Computed values

tetragonal TlInSe2 by r²SCAN, corrected for spin-orbit coupling => calculated bandgap energy 0.82 eV; vs experimental value: band gap = 1.1 eV
spinel LiTi2O4 [Fd-3m, No. 227] by HSEsol => calculated bandgap energy 0.26 eV
Cs2ZnGe3Se8 [P212121] by HSE06+D3 => calculated bandgap energy 2.30 eV; vs experimental value: band gap = 2.31 eV (orthorhombic)
zircon-type HoVO4 by r²SCAN0 (remark: 4f levels left out) => calculated bandgap energy 5.68 eV; vs experimental value: band gap = 3.79 eV (optical absorption)
cubic RbBH4 [F-43m, No. 216] by vdW-DF-cx => calculated bandgap energy 6.04 eV
NaBa2Cu3S5 [C2/m, No. 12] by PBE => calculated bandgap energy 0.46 eV
cubic SiB6 by r²SCAN+rVV10 => calculated bandgap energy 0.09 eV; vs experimental value: SiB6 (Pnnm): band gap = 0.5 eV (approximate)
cubic BAs [F-43m], on the r2SCAN structure by G0W0@r²SCAN => calculated bandgap energy 2.07 eV; vs experimental value: band gap = 1.81 eV (cubic)